Simulation summary

At the PBEsol level, HgMgTe2 in I-42d (temperature: 300) shows a κL along the c axis at 300 K from the phonon BTE with PBEsol of 0.91 W/(m·K). According to PBEsol, La3Ga5HfO14 in P321 (temperature: 300) has a κL along the c axis at 300 K from the phonon BTE with PBEsol of 1.46 W/(m·K). According to PBEsol, zircon-type LuO4V in I41/amd (temperature: 300) has a κL along the c axis at 300 K from the phonon BTE with PBEsol of 7.06 W/(m·K). In experiments on LuO4V (I41/amd), the thermal conductivity is 9.77 W/(m K) (zircon type, along c). According to PBEsol, wurtz-kesterite Ag2S4SiZn (temperature: 300) has a κL along the c axis at 300 K from the phonon BTE with PBEsol of 0.81 W/(m·K). At the PBEsol level, monticellite (CaMgO4Si) in Pnma (temperature: 300) shows a κL along the c axis at 300 K from the phonon BTE with PBEsol of 7.33 W/(m·K). Experimentally, it has a thermal conductivity of 3.18 W/(m K) (monticellite, 298 K). According to PBEsol, zinc-blende CdTe in F-43m (temperature: 300) has a κL along the c axis at 300 K from the phonon BTE with PBEsol of 5.93 W/(m·K). In experiments on it, the thermal conductivity is 5.85 W/(m K) (sphalerite, 300 K). According to PBEsol, GeS2 in Fdd2 (temperature: 300) has a κL along the c axis at 300 K from the phonon BTE with PBEsol of 0.40 W/(m·K). At the PBEsol level, B1 MgSe (temperature: 300) shows a κL along the c axis at 300 K from the phonon BTE with PBEsol of 10.97 W/(m·K). At the PBEsol level, cotunnite-type TiO2 in Pnma (temperature: 300) shows a κL along the c axis at 300 K from the phonon BTE with PBEsol of 4.72 W/(m·K). In experiments on TiO2 (rutile, P42/mnm), the thermal conductivity is 13 W/(m K) (along c, 273 K). At the PBEsol level, S2SeTb2 in Immm (temperature: 300) shows a κL along the c axis at 300 K from the phonon BTE with PBEsol of 3.29 W/(m·K). At the PBEsol level, chalcopyrite CdP2Si (temperature: 300, grain: 20) shows a κL along the c axis at 300 K from the phonon BTE with PBEsol of 11.15 W/(m·K). As measured, CdP2Si (I-42d) has a thermal conductivity of 13.6 W/(m K) (295 K). According to PBEsol, ilmenite-type ZnGeO3 in R-3 (temperature: 300) has a κL along the c axis at 300 K from the phonon BTE with PBEsol of 6.22 W/(m·K). At the PBEsol level, chalcopyrite AgAlTe2 (temperature: 300) shows a κL along the c axis at 300 K from the phonon BTE with PBEsol of 2.04 W/(m·K).